Relaxed structures from a DFT study of interstitial Co in Al2O3 (R-3c)

They can include metastable forms and reference structures, such as a clean host or a free molecule. Learned potentials proposed many of the starting structures, and made any amorphous part.

A periodic cell (Al32CoO48, charge +2, net moment 1 μB), relaxed in DD-RSH-CAM with forces of up to 0.11 eV/Å left:
81
Lattice="-4.7595 -8.2436 0 -9.5189 0 0 -4.7595 -2.7479 -8.6638" pbc="T T T"
Al -9.518 -8.261 -8.438
Al -11.907 -4.117 -8.436
Al -7.125 -4.117 -8.44
Al -14.274 -8.24 -8.267
O -8.589 -9.619 -7.579
O -11.155 -8.35 -7.564
O -8.764 -6.752 -7.65
O -10.978 -5.521 -7.644
O -6.217 -5.491 -7.576
O -13.542 -4.24 -7.58
O -8.806 -4.211 -7.646
O -11.166 -2.652 -7.562
O -6.416 -2.634 -7.582
O -13.338 -9.614 -7.545
O -15.932 -8.371 -7.545
O -13.552 -6.744 -7.542
Al -4.757 -2.752 -6.754
Al -11.905 -6.872 -6.741
Al -7.124 -6.878 -6.75
Al -9.505 -2.732 -6.749
Al -9.506 -5.497 -6.577
Al -11.891 -9.622 -6.252
Al -14.269 -5.492 -6.252
Al -16.663 -9.621 -6.249
O -7.868 -5.571 -5.462
O -15.003 -9.755 -5.408
O -10.251 -9.75 -5.415
O -12.612 -8.127 -5.403
O -7.867 -8.115 -5.404
O -15.203 -6.87 -5.41
O -10.383 -6.856 -5.429
O -12.607 -5.621 -5.398
O -10.261 -4.085 -5.411
O -5.463 -4.007 -5.42
O -8.077 -2.764 -5.407
O -12.83 -2.736 -5.412
Al -9.513 -8.309 -4.587
Al -14.277 -8.249 -4.57
Al -11.963 -4.098 -4.573
Al -7.077 -4.089 -4.597
Co -9.519 -5.497 -4.332
Al -11.96 -6.905 -4.066
Al -7.074 -6.897 -4.09
Al -9.525 -2.686 -4.077
Al -4.76 -2.746 -4.093
O -6.207 -8.259 -3.251
O -10.96 -8.231 -3.256
O -8.776 -6.909 -3.252
O -6.431 -5.374 -3.265
O -3.834 -4.124 -3.253
O -11.17 -2.88 -3.259
O -6.425 -2.867 -3.26
O -4.034 -1.24 -3.255
O -13.574 -6.988 -3.243
O -11.169 -5.423 -3.201
O -8.654 -4.139 -3.234
O -8.786 -1.245 -3.248
Al -4.768 -5.502 -2.411
Al -7.147 -1.373 -2.411
Al -2.374 -1.373 -2.414
Al -9.531 -5.498 -2.086
Al -9.532 -8.263 -1.914
Al -14.28 -8.243 -1.909
Al -11.913 -4.117 -1.913
Al -7.132 -4.123 -1.922
O -12.621 -8.36 -1.081
O -7.871 -8.342 -1.101
O -5.495 -6.754 -1.083
O -12.82 -5.503 -1.087
O -5.485 -4.25 -1.121
O -7.882 -2.645 -1.099
O -3.105 -2.623 -1.119
O -10.448 -1.376 -1.084
O -5.699 -1.381 -1.118
O -10.231 -6.784 -1.017
O -8.059 -5.473 -1.02
O -10.273 -4.243 -1.013
Al -4.763 -2.755 -0.396
Al -11.912 -6.877 -0.223
Al -7.13 -6.878 -0.227
Al -9.519 -2.734 -0.225

A periodic cell (Al32CoO48, charge +1, net moment 2 μB), relaxed in DD-RSH-CAM with forces of up to 0.21 eV/Å left:
81
Lattice="-4.7595 -8.2436 0 -9.5189 0 0 -4.7595 -2.7479 -8.6638" pbc="T T T"
Al -9.535 -8.255 -8.43
Al -11.918 -4.115 -8.429
Al -7.14 -4.122 -8.43
Al -14.29 -8.245 -8.305
O -13.36 -9.622 -7.551
O -8.609 -9.614 -7.573
O -15.946 -8.36 -7.551
O -11.181 -8.362 -7.578
O -13.562 -6.751 -7.55
O -8.784 -6.751 -7.624
O -10.992 -5.516 -7.624
O -6.223 -5.494 -7.578
O -13.557 -4.236 -7.573
O -8.816 -4.22 -7.624
O -11.188 -2.633 -7.578
O -6.427 -2.64 -7.573
Al -11.915 -6.885 -6.734
Al -7.137 -6.869 -6.734
Al -9.539 -2.737 -6.735
Al -4.772 -2.749 -6.74
Al -9.531 -5.496 -6.511
Al -16.676 -9.616 -6.247
Al -11.91 -9.625 -6.247
Al -14.285 -5.493 -6.246
O -10.454 -6.92 -5.451
O -7.836 -5.588 -5.451
O -10.304 -3.987 -5.453
O -10.267 -9.751 -5.411
O -15.02 -9.726 -5.405
O -12.645 -8.139 -5.406
O -7.883 -8.118 -5.405
O -15.207 -6.874 -5.405
O -12.622 -5.616 -5.403
O -5.481 -4.01 -5.411
O -8.087 -2.76 -5.405
O -12.846 -2.732 -5.411
Al -9.53 -8.295 -4.575
Al -14.29 -8.245 -4.563
Al -11.955 -4.097 -4.576
Al -7.109 -4.097 -4.574
Co -9.531 -5.497 -4.329
Al -11.953 -6.898 -4.078
Al -7.107 -6.895 -4.079
Al -9.532 -2.699 -4.079
Al -4.772 -2.749 -4.09
O -6.216 -8.261 -3.242
O -10.975 -8.235 -3.248
O -13.581 -6.985 -3.242
O -8.76 -7.006 -3.2
O -11.221 -5.409 -3.199
O -6.438 -5.378 -3.248
O -8.609 -4.076 -3.202
O -3.854 -4.121 -3.248
O -11.178 -2.877 -3.249
O -6.417 -2.856 -3.248
O -4.043 -1.268 -3.247
O -8.796 -1.244 -3.242
Al -4.777 -5.501 -2.407
Al -7.152 -1.37 -2.406
Al -2.386 -1.379 -2.407
Al -9.532 -5.499 -2.144
Al -9.523 -8.256 -1.917
Al -14.29 -8.245 -1.913
Al -11.924 -4.126 -1.919
Al -7.147 -4.111 -1.919
O -12.635 -8.356 -1.079
O -7.874 -8.362 -1.075
O -5.505 -6.758 -1.08
O -12.839 -5.5 -1.075
O -5.499 -4.244 -1.103
O -7.881 -2.633 -1.075
O -3.115 -2.635 -1.103
O -10.453 -1.381 -1.08
O -5.702 -1.373 -1.102
O -10.246 -6.774 -1.029
O -8.069 -5.479 -1.029
O -10.278 -4.243 -1.029
Al -4.772 -2.75 -0.351
Al -11.922 -6.873 -0.224
Al -7.144 -6.88 -0.224
Al -9.527 -2.74 -0.223

A periodic cell (Al32CoO48, net moment 1 μB), relaxed in DD-RSH-CAM with forces of up to 0.14 eV/Å left:
81
Lattice="-4.7595 -8.2436 0 -9.5189 0 0 -4.7595 -2.7479 -8.6638" pbc="T T T"
Al -11.869 -4.109 -8.452
Al -14.28 -8.231 -8.417
Al -7.136 -4.097 -8.428
Al -9.516 -8.225 -8.32
O -13.52 -4.208 -7.661
O -13.359 -9.593 -7.573
O -15.921 -8.331 -7.561
O -11.179 -8.327 -7.554
O -13.538 -6.727 -7.603
O -8.79 -6.74 -7.569
O -10.968 -5.479 -7.582
O -6.206 -5.48 -7.597
O -8.789 -4.211 -7.587
O -11.165 -2.616 -7.584
O -6.427 -2.595 -7.596
O -8.554 -9.578 -7.544
Al -4.731 -2.696 -6.8
Al -11.896 -6.847 -6.726
Al -7.15 -6.841 -6.708
Al -9.525 -2.721 -6.749
Al -14.226 -5.454 -6.444
Al -11.9 -9.574 -6.266
Al -9.552 -5.477 -6.267
Al -16.645 -9.581 -6.229
O -5.431 -3.84 -5.622
O -7.947 -5.618 -5.451
O -15.007 -9.719 -5.406
O -10.249 -9.658 -5.421
O -12.643 -8.102 -5.405
O -7.873 -8.107 -5.387
O -15.213 -6.886 -5.435
O -10.465 -6.846 -5.41
O -12.614 -5.577 -5.445
O -10.25 -3.984 -5.415
O -12.797 -2.702 -5.405
O -8.093 -2.692 -5.443
Al -7.231 -4.056 -4.703
Al -14.288 -8.247 -4.558
Al -9.531 -8.202 -4.567
Al -11.903 -4.089 -4.577
Co -5.328 -5.221 -4.292
Al -11.902 -6.859 -4.081
Al -9.538 -2.736 -4.085
Al -4.773 -2.665 -4.125
Al -7.182 -6.86 -4.016
O -8.589 -4.126 -3.262
O -6.403 -2.831 -3.257
O -6.202 -8.267 -3.247
O -10.981 -8.228 -3.243
O -13.526 -6.996 -3.197
O -8.836 -6.965 -3.236
O -11.191 -5.36 -3.249
O -3.859 -4.079 -3.247
O -11.176 -2.851 -3.241
O -8.79 -1.265 -3.245
O -4.035 -1.226 -3.245
O -6.457 -5.717 -2.776
Al -9.534 -5.476 -2.394
Al -7.129 -1.377 -2.416
Al -2.389 -1.362 -2.41
Al -4.73 -5.581 -2.155
Al -14.264 -8.27 -1.907
Al -9.527 -8.227 -1.921
Al -7.116 -4.165 -1.947
Al -11.903 -4.101 -1.933
O -12.603 -8.359 -1.081
O -7.86 -8.337 -1.092
O -10.259 -6.745 -1.075
O -10.257 -4.22 -1.098
O -7.846 -2.643 -1.117
O -3.105 -2.619 -1.085
O -10.446 -1.378 -1.093
O -5.67 -1.368 -1.078
O -12.789 -5.476 -1.043
O -8.113 -5.473 -1.022
O -5.467 -4.242 -1.026
O -5.385 -6.828 -0.915
Al -9.498 -2.743 -0.323
Al -11.881 -6.866 -0.217
Al -7.135 -6.853 -0.242
Al -4.745 -2.738 -0.237

A periodic cell (Al32CoO48, charge -2, net moment 1 μB), relaxed in DD-RSH-CAM with forces of up to 0.12 eV/Å left:
81
Lattice="-4.7595 -8.2436 0 -9.5189 0 0 -4.7595 -2.7479 -8.6638" pbc="T T T"
Al -14.288 -8.221 -8.416
Al -11.87 -4.126 -8.399
Al -9.541 -8.223 -8.314
Al -7.005 -4.068 -8.198
O -11.204 -10.55 -7.756
O -6.221 -5.808 -7.814
O -13.531 -4.204 -7.664
O -13.414 -9.56 -7.569
O -13.523 -6.733 -7.572
O -8.598 -9.606 -7.531
O -15.929 -8.402 -7.542
O -11.187 -8.219 -7.541
O -8.786 -6.752 -7.545
O -10.934 -5.462 -7.545
O -8.745 -4.208 -7.54
O -11.179 -2.635 -7.543
Al -7.155 -6.936 -6.717
Al -11.897 -6.805 -6.69
Al -9.524 -2.71 -6.718
Al -4.818 -2.743 -6.735
O -6.164 -4.015 -6.561
Al -14.383 -5.413 -6.529
Al -11.918 -9.521 -6.337
Al -16.673 -9.644 -6.207
Al -9.533 -5.507 -6.223
O -10.293 -9.755 -5.419
O -15.021 -9.726 -5.375
O -7.881 -8.166 -5.381
O -12.638 -8.117 -5.384
O -15.268 -6.925 -5.367
O -10.367 -6.924 -5.383
O -7.9 -5.656 -5.419
O -12.385 -5.648 -5.371
O -10.217 -3.989 -5.387
O -12.821 -2.747 -5.409
O -8.097 -2.65 -5.445
Al -7.049 -4.059 -5.053
Al -11.917 -4.105 -4.566
Al -14.278 -8.252 -4.54
Al -9.512 -8.292 -4.546
Co -5.136 -5.097 -4.374
Al -11.848 -6.847 -4.075
Al -9.492 -2.759 -4.061
Al -7.155 -6.866 -4.016
Al -4.901 -2.779 -3.978
O -6.21 -8.262 -3.197
O -10.971 -8.219 -3.21
O -13.522 -6.97 -3.215
O -8.8 -6.979 -3.224
O -11.133 -5.377 -3.208
O -8.579 -4.1 -3.229
O -11.15 -2.84 -3.217
O -4.054 -1.258 -3.235
O -8.798 -1.243 -3.206
O -3.766 -4.122 -3.124
O -6.367 -2.695 -2.968
O -6.422 -5.595 -2.916
Al -9.488 -5.466 -2.409
Al -2.413 -1.374 -2.333
Al -7.159 -1.296 -2.328
Al -4.706 -5.522 -2.179
Al -7.106 -4.082 -2.021
Al -14.292 -8.237 -1.899
Al -9.525 -8.219 -1.897
Al -11.872 -4.109 -1.901
O -12.622 -8.327 -1.066
O -7.879 -8.31 -1.122
O -10.253 -6.749 -1.051
O -8.088 -5.447 -1.058
O -10.21 -4.26 -1.129
O -3.113 -2.619 -1.089
O -5.401 -6.755 -1
O -12.772 -5.484 -1.002
O -5.453 -4.225 -1.008
O -7.863 -2.617 -1.047
O -10.448 -1.351 -1.028
O -5.658 -1.298 -0.97
Al -7.16 -6.809 -0.347
Al -9.51 -2.778 -0.343
Al -11.885 -6.868 -0.185
Al -4.713 -2.714 -0.217

A periodic cell (Al32CoO48, charge +2, net moment 3 μB), relaxed in DD-RSH-CAM:
81
Lattice="-4.7595 -8.2436 0 -9.5189 0 0 -4.7595 -2.7479 -8.6638" pbc="T T T"
Al -9.52 -8.26 -8.44
Al -11.91 -4.115 -8.439
Al -7.125 -4.117 -8.44
Al -14.277 -8.244 -8.257
O -8.763 -6.752 -7.655
O -10.984 -5.523 -7.654
O -8.807 -4.213 -7.654
O -8.593 -9.614 -7.579
O -11.159 -8.355 -7.57
O -6.22 -5.489 -7.571
O -13.545 -4.239 -7.579
O -11.173 -2.645 -7.57
O -6.417 -2.636 -7.579
O -13.341 -9.619 -7.539
O -15.935 -8.368 -7.538
O -13.556 -6.745 -7.538
Al -4.759 -2.75 -6.755
Al -11.905 -6.877 -6.746
Al -7.129 -6.874 -6.746
Al -9.519 -2.739 -6.747
Al -9.518 -5.496 -6.595
Al -16.665 -9.616 -6.251
Al -11.897 -9.626 -6.25
Al -14.27 -5.492 -6.25
O -10.389 -6.874 -5.456
O -7.887 -5.567 -5.458
O -10.273 -4.057 -5.455
O -10.257 -9.755 -5.416
O -15.005 -9.746 -5.406
O -12.617 -8.127 -5.405
O -7.872 -8.111 -5.399
O -15.21 -6.866 -5.405
O -12.603 -5.618 -5.398
O -5.464 -4.009 -5.417
O -8.08 -2.765 -5.399
O -12.835 -2.73 -5.416
Al -9.519 -8.319 -4.589
Al -14.278 -8.246 -4.57
Al -11.963 -4.085 -4.586
Al -7.076 -4.087 -4.591
Co -9.518 -5.497 -4.332
Al -11.961 -6.908 -4.072
Al -7.074 -6.91 -4.077
Al -9.518 -2.675 -4.074
Al -4.759 -2.749 -4.093
O -10.957 -8.23 -3.264
O -6.434 -5.376 -3.265
O -3.827 -4.128 -3.258
O -11.165 -2.884 -3.264
O -6.42 -2.867 -3.258
O -4.032 -1.249 -3.257
O -6.202 -8.265 -3.247
O -13.573 -6.985 -3.246
O -8.764 -6.937 -3.208
O -11.15 -5.428 -3.205
O -8.648 -4.121 -3.207
O -8.781 -1.24 -3.247
Al -4.767 -5.503 -2.413
Al -7.14 -1.369 -2.413
Al -2.372 -1.379 -2.413
Al -9.519 -5.499 -2.068
Al -9.518 -8.255 -1.916
Al -14.278 -8.245 -1.908
Al -11.908 -4.12 -1.917
Al -7.132 -4.118 -1.917
O -12.62 -8.359 -1.085
O -7.864 -8.35 -1.093
O -5.492 -6.756 -1.084
O -12.817 -5.505 -1.092
O -5.481 -4.249 -1.125
O -7.878 -2.64 -1.093
O -3.102 -2.627 -1.125
O -10.444 -1.381 -1.084
O -5.696 -1.375 -1.124
O -10.231 -6.782 -1.01
O -8.053 -5.471 -1.009
O -10.274 -4.243 -1.008
Al -4.76 -2.751 -0.406
Al -11.912 -6.878 -0.223
Al -7.127 -6.88 -0.224
Al -9.517 -2.735 -0.223

A periodic cell (Al32CoO48, charge -3), relaxed in HSE06 with forces of up to 0.11 eV/Å left:
81
Lattice="-4.7595 -8.2436 0 -9.5189 0 0 -4.7595 -2.7479 -8.6638" pbc="T T T"
Al -14.29 -8.217 -8.417
Al -11.891 -4.137 -8.388
Al -9.537 -8.257 -8.336
Al -7.018 -4.063 -8.238
O -11.195 -10.533 -7.756
O -6.24 -5.835 -7.811
O -13.417 -9.564 -7.574
O -15.933 -8.421 -7.561
O -11.193 -8.209 -7.566
O -13.54 -6.757 -7.557
O -8.81 -6.767 -7.575
O -10.956 -5.473 -7.55
O -13.524 -4.244 -7.579
O -8.773 -4.213 -7.557
O -11.168 -2.651 -7.557
O -8.598 -9.629 -7.525
Al -7.168 -6.939 -6.748
Al -11.932 -6.814 -6.702
Al -9.524 -2.719 -6.724
O -6.23 -4.029 -6.604
Al -4.8 -2.821 -6.619
Al -11.903 -9.537 -6.346
Al -9.568 -5.508 -6.251
Al -14.424 -5.418 -6.265
Al -16.649 -9.621 -6.227
O -7.96 -5.701 -5.459
O -15.003 -9.734 -5.384
O -10.285 -9.708 -5.409
O -7.882 -8.158 -5.4
O -12.629 -8.131 -5.389
O -15.235 -7 -5.432
O -10.412 -6.901 -5.39
O -12.5 -5.646 -5.391
O -10.243 -4.006 -5.392
O -12.743 -2.689 -5.393
O -8.099 -2.662 -5.442
Al -7.089 -4.126 -5.082
Al -9.503 -8.247 -4.55
Al -11.956 -4.098 -4.553
Al -14.267 -8.263 -4.544
Co -5.271 -4.766 -4.241
Al -11.866 -6.846 -4.08
Al -7.107 -6.819 -4.077
Al -9.484 -2.768 -4.067
Al -4.874 -2.699 -3.996
O -8.568 -4.117 -3.255
O -6.204 -8.261 -3.212
O -10.967 -8.208 -3.209
O -13.503 -7.005 -3.197
O -8.78 -6.979 -3.244
O -11.111 -5.392 -3.227
O -11.107 -2.827 -3.196
O -8.793 -1.254 -3.208
O -4.032 -1.239 -3.224
O -3.671 -4.114 -3.11
O -6.386 -2.669 -3.011
O -6.419 -5.614 -2.918
Al -9.471 -5.475 -2.418
Al -2.382 -1.373 -2.343
Al -7.161 -1.292 -2.322
Al -4.675 -5.523 -2.234
Al -7.089 -4.076 -2.049
Al -14.289 -8.245 -1.896
Al -9.514 -8.222 -1.904
Al -11.836 -4.107 -1.884
O -7.866 -8.314 -1.111
O -10.247 -6.758 -1.061
O -8.078 -5.446 -1.07
O -10.188 -4.261 -1.124
O -3.1 -2.606 -1.082
O -12.627 -8.343 -1.047
O -5.39 -6.753 -1.013
O -12.76 -5.494 -1.005
O -5.45 -4.217 -1.046
O -7.868 -2.624 -1.034
O -10.426 -1.353 -1.005
O -5.656 -1.308 -0.985
Al -7.147 -6.795 -0.35
Al -11.888 -6.884 -0.183
Al -9.499 -2.786 -0.223
Al -4.715 -2.727 -0.232

A periodic cell (Al32CoO48, charge -3), relaxed in DD-RSH-CAM with forces of up to 0.14 eV/Å left:
81
Lattice="-4.7595 -8.2436 0 -9.5189 0 0 -4.7595 -2.7479 -8.6638" pbc="T T T"
Al -14.287 -8.222 -8.421
Al -11.888 -4.138 -8.389
Al -9.545 -8.255 -8.327
Al -7.006 -4.085 -8.228
O -6.257 -5.835 -7.828
O -11.215 -10.54 -7.75
O -13.422 -9.561 -7.574
O -15.932 -8.421 -7.56
O -11.197 -8.213 -7.556
O -13.546 -6.754 -7.557
O -8.813 -6.773 -7.579
O -13.516 -4.248 -7.574
O -8.764 -4.216 -7.563
O -11.168 -2.647 -7.558
O -8.601 -9.633 -7.522
O -10.956 -5.473 -7.546
Al -7.166 -6.941 -6.754
Al -11.936 -6.815 -6.705
Al -9.527 -2.719 -6.725
O -6.2 -4.04 -6.623
Al -4.802 -2.809 -6.626
Al -11.911 -9.53 -6.349
Al -9.578 -5.517 -6.261
Al -16.644 -9.617 -6.223
Al -14.388 -5.392 -6.243
O -7.97 -5.702 -5.489
O -8.105 -2.668 -5.461
O -14.998 -9.733 -5.38
O -10.283 -9.702 -5.417
O -7.878 -8.156 -5.407
O -12.634 -8.128 -5.386
O -15.239 -6.981 -5.423
O -10.417 -6.9 -5.39
O -12.499 -5.649 -5.391
O -10.239 -4.006 -5.395
O -12.722 -2.681 -5.387
Al -7.107 -4.137 -5.147
Al -9.493 -8.237 -4.556
Al -11.957 -4.095 -4.559
Al -14.273 -8.261 -4.542
Co -5.299 -4.74 -4.218
Al -11.864 -6.848 -4.076
Al -7.095 -6.798 -4.072
Al -9.488 -2.77 -4.06
Al -4.888 -2.683 -4.006
O -8.769 -6.96 -3.252
O -6.196 -8.258 -3.209
O -10.961 -8.206 -3.206
O -13.502 -7.006 -3.195
O -11.113 -5.39 -3.23
O -8.586 -4.104 -3.221
O -11.122 -2.835 -3.196
O -8.791 -1.255 -3.203
O -4.038 -1.227 -3.236
O -3.691 -4.156 -3.113
O -6.357 -2.665 -2.973
O -6.376 -5.609 -2.9
Al -9.476 -5.468 -2.411
Al -2.391 -1.369 -2.344
Al -7.157 -1.291 -2.316
Al -4.666 -5.541 -2.212
Al -7.088 -4.074 -2.057
Al -14.288 -8.253 -1.894
Al -9.513 -8.218 -1.905
Al -11.845 -4.11 -1.891
O -7.867 -8.309 -1.131
O -10.246 -6.758 -1.063
O -8.077 -5.457 -1.068
O -10.196 -4.271 -1.119
O -3.113 -2.61 -1.107
O -12.626 -8.345 -1.047
O -5.388 -6.764 -1
O -12.756 -5.502 -1.003
O -5.443 -4.228 -1.032
O -7.868 -2.621 -1.025
O -10.434 -1.358 -1.004
O -5.655 -1.301 -0.975
Al -7.149 -6.809 -0.351
Al -11.885 -6.884 -0.18
Al -9.503 -2.798 -0.224
Al -4.713 -2.729 -0.239

A periodic cell (Al32CoO48, charge -3), relaxed in DD-RSH-CAM with forces of up to 0.12 eV/Å left:
81
Lattice="-4.7595 -8.2436 0 -9.5189 0 0 -4.7595 -2.7479 -8.6638" pbc="T T T"
Al -14.293 -8.226 -8.417
Al -11.878 -4.141 -8.385
Al -9.545 -8.253 -8.31
Al -7.012 -4.052 -8.237
O -11.225 -10.518 -7.762
O -6.235 -5.836 -7.796
O -13.43 -9.559 -7.564
O -15.939 -8.432 -7.567
O -11.194 -8.201 -7.55
O -13.537 -6.753 -7.556
O -8.803 -6.769 -7.568
O -13.518 -4.247 -7.621
O -8.758 -4.215 -7.557
O -11.166 -2.647 -7.561
O -8.602 -9.636 -7.528
O -10.945 -5.47 -7.542
Al -7.172 -6.965 -6.738
Al -11.919 -6.81 -6.686
Al -9.523 -2.722 -6.719
O -6.183 -3.998 -6.644
Al -4.766 -2.822 -6.636
Al -14.45 -5.47 -6.392
Al -11.907 -9.533 -6.347
Al -16.645 -9.629 -6.224
Al -9.564 -5.512 -6.242
O -15.252 -7.072 -5.452
O -7.948 -5.693 -5.474
O -8.094 -2.678 -5.456
O -14.999 -9.759 -5.379
O -10.285 -9.695 -5.409
O -7.891 -8.172 -5.414
O -12.626 -8.137 -5.377
O -10.396 -6.905 -5.386
O -12.449 -5.661 -5.37
O -10.229 -4.01 -5.387
O -12.733 -2.704 -5.42
Al -7.039 -4.126 -5.147
Al -9.483 -8.232 -4.551
Al -11.963 -4.098 -4.556
Al -14.272 -8.283 -4.55
Co -5.167 -4.823 -4.299
Al -11.862 -6.844 -4.071
Al -7.076 -6.778 -4.068
Al -9.483 -2.784 -4.068
Al -4.98 -2.655 -3.998
O -6.206 -8.252 -3.201
O -10.968 -8.199 -3.195
O -13.525 -6.976 -3.209
O -8.764 -6.961 -3.246
O -11.112 -5.392 -3.211
O -8.588 -4.107 -3.21
O -11.133 -2.837 -3.203
O -8.801 -1.245 -3.205
O -4.052 -1.232 -3.229
O -3.697 -4.16 -3.088
O -6.382 -5.574 -2.889
O -6.397 -2.649 -2.949
Al -9.479 -5.471 -2.41
Al -2.404 -1.372 -2.35
Al -7.179 -1.269 -2.309
Al -4.678 -5.516 -2.181
Al -7.098 -4.067 -2.037
Al -14.306 -8.233 -1.903
Al -9.52 -8.219 -1.901
Al -11.85 -4.114 -1.889
O -12.637 -8.33 -1.059
O -7.874 -8.309 -1.123
O -10.246 -6.756 -1.059
O -8.087 -5.451 -1.059
O -10.205 -4.263 -1.112
O -3.103 -2.608 -1.087
O -5.396 -6.751 -1
O -12.76 -5.499 -0.99
O -5.443 -4.213 -1.018
O -7.871 -2.619 -1.026
O -10.44 -1.353 -1.013
O -5.658 -1.296 -0.966
Al -7.156 -6.797 -0.354
Al -9.504 -2.784 -0.266
Al -11.888 -6.885 -0.182
Al -4.71 -2.72 -0.224

A periodic cell (Al32CoO48, charge -1), relaxed in DD-RSH-CAM with forces of up to 0.13 eV/Å left:
81
Lattice="-4.7595 -8.2436 0 -9.5189 0 0 -4.7595 -2.7479 -8.6638" pbc="T T T"
Al -14.267 -8.229 -8.427
Al -9.514 -8.24 -8.377
Al -11.854 -4.126 -8.444
Al -7.116 -4.104 -8.413
O -13.482 -4.227 -7.714
O -13.355 -9.6 -7.585
O -8.557 -9.586 -7.559
O -11.167 -8.35 -7.563
O -15.919 -8.345 -7.578
O -13.532 -6.759 -7.583
O -8.794 -6.762 -7.605
O -10.973 -5.509 -7.578
O -6.211 -5.515 -7.615
O -8.777 -4.225 -7.573
O -11.159 -2.613 -7.585
O -6.411 -2.609 -7.581
Al -9.53 -2.727 -6.759
Al -4.657 -2.744 -6.787
Al -11.903 -6.892 -6.72
Al -7.161 -6.866 -6.734
Al -14.232 -5.534 -6.369
Al -11.873 -9.618 -6.262
Al -9.618 -5.523 -6.301
Al -16.637 -9.587 -6.23
O -5.212 -3.98 -5.738
O -15.208 -6.929 -5.463
O -8.055 -5.71 -5.489
O -8.141 -2.685 -5.451
O -15.007 -9.71 -5.401
O -10.261 -9.726 -5.38
O -12.631 -8.137 -5.41
O -7.87 -8.135 -5.394
O -10.468 -6.899 -5.42
O -12.595 -5.623 -5.429
O -10.258 -3.997 -5.426
O -12.744 -2.693 -5.418
Al -7.522 -4.177 -4.755
Al -14.272 -8.228 -4.565
Al -9.515 -8.244 -4.554
Al -11.927 -4.087 -4.578
Co -5.617 -4.865 -4.27
Al -11.884 -6.844 -4.084
Al -9.578 -2.68 -4.078
Al -7.135 -6.857 -4.048
Al -4.908 -2.733 -4.021
O -8.639 -4.099 -3.274
O -6.209 -8.253 -3.24
O -10.973 -8.192 -3.223
O -13.529 -6.982 -3.224
O -8.797 -6.97 -3.239
O -11.14 -5.371 -3.249
O -3.741 -4.109 -3.201
O -11.161 -2.826 -3.231
O -8.81 -1.229 -3.239
O -4.046 -1.241 -3.227
O -6.394 -2.658 -3.02
O -6.416 -5.657 -2.838
Al -9.506 -5.482 -2.388
Al -2.396 -1.36 -2.4
Al -7.176 -1.276 -2.362
Al -4.689 -5.526 -2.264
Al -7.071 -4.076 -1.984
Al -14.292 -8.234 -1.912
Al -9.515 -8.226 -1.912
Al -11.868 -4.105 -1.93
O -12.611 -8.323 -1.092
O -7.852 -8.333 -1.084
O -10.239 -6.737 -1.074
O -12.779 -5.488 -1.057
O -10.238 -4.216 -1.086
O -7.862 -2.631 -1.082
O -3.092 -2.611 -1.081
O -10.447 -1.362 -1.087
O -5.404 -6.802 -0.952
O -8.084 -5.461 -1.047
O -5.445 -4.23 -1.04
O -5.644 -1.309 -0.99
Al -9.49 -2.721 -0.284
Al -11.873 -6.856 -0.218
Al -7.13 -6.848 -0.241
Al -4.728 -2.735 -0.249
